First-principles data

- B11 TiAu (P4/nmm): DFT-PBEsol mean atomic volume 16.4 Å³/atom; vs measured: TiAu (Pm-3m): volume = 17.23 Å³/atom (diffraction)
- Cd<sub>2</sub>STe<sub>2</sub>Zn (#8): Stillinger-Weber (force field) mean atomic volume 28.8 Å³/atom
- ordered Cd<sub>0.25</sub>Hg<sub>0.75</sub>BiAs (#156): MACE-MPA-0 (machine-learned potential) (remark: doubtful: it relaxed to a cell whose proportions differ from the given one's by over 8%) formation enthalpy 0.05 eV per atom
- GeSc<sub>2</sub>Te (#166): PET-OMat-S (machine-learned potential) formation enthalpy -1.03 eV per atom
- cerium iron germanide CeFeGe<sub>3</sub> (#107), at 2.5 GPa: PET-OMat-S (machine-learned potential) mean atomic volume 17.9 Å³/atom
- AlAs<sub>4</sub>Ga<sub>3</sub>In<sub>2</sub>Sb<sub>2</sub> (#8): MACE-MPA-0 (machine-learned potential) B<sub>0</sub> 49 GPa
- AlCaCl<sub>4</sub>F<sub>2</sub>In (#5): PET-MAD-S 1.6 (machine-learned potential) Γ-point frequency of the computational cell's topmost phonon branch 657.6 cm⁻¹, energy of mixing ΔE<sub>mix</sub> (reference states: CaInAlF<sub>6</sub> and CaInAlCl<sub>6</sub>, both in space group P312) -21.43 meV atom⁻¹
- Hf<sub>2</sub>NS (#194): SevenNet-0 (machine-learned potential) mean atomic volume 14.6 Å³/atom
- Cu-Ga compound Cu<sub>2</sub>Ga (#164): hybrid DFT (HSE06) (remark: without LO-TO splitting) highest-frequency Γ mode without LO–TO splitting 205 cm⁻¹
- ordered MgYCuAs<sub>1.5</sub>P<sub>0.5</sub> (#8): DFT (r2SCAN) orientationally averaged effective hole mass (harmonic average) 0.280 mₑ, Γ-point frequency of the computational cell's topmost phonon branch 337.6 cm⁻¹, energy of mixing ΔE<sub>mix</sub> (reference states: MgYCuP<sub>2</sub> and MgYCuAs<sub>2</sub>, both in space group P3m1) 9.428 meV atom⁻¹
- Lu<sub>2</sub>O<sub>2</sub>Te (#164), -1% (10-10) biaxial strain: DD-RSH-CAM+SOC calculated bandgap energy 1.08 eV
- strontium orthogermanate (#139): vdW-DF3-opt2 mean atomic volume 12.9 Å³/atom
- ordered Ga<sub>0.2</sub>Al<sub>0.8</sub>As<sub>0.2</sub>Sb<sub>0.8</sub> (#160): hybrid DFT (HSE06) calculated E<sub>g</sub> (direct) 0.376 eV
- Ba<sub>4</sub>O<sub>3</sub>Te (#221): DFT-PBEsol formation enthalpy -1.90 eV per atom
- BN (F-43m), +0.75% shear strain between [110] and [001]: LAK calculated bandgap energy 5.46 eV; vs measured: unstrained BN (zincblende, F-43m): band gap = 6.4 eV (300 K)
- S<sub>5</sub>Sn<sub>3</sub>Te (#156): rev-vdW-DF2 (remark: doubtful: it includes the strain energy of another functional's geometry) formation enthalpy -0.42 eV per atom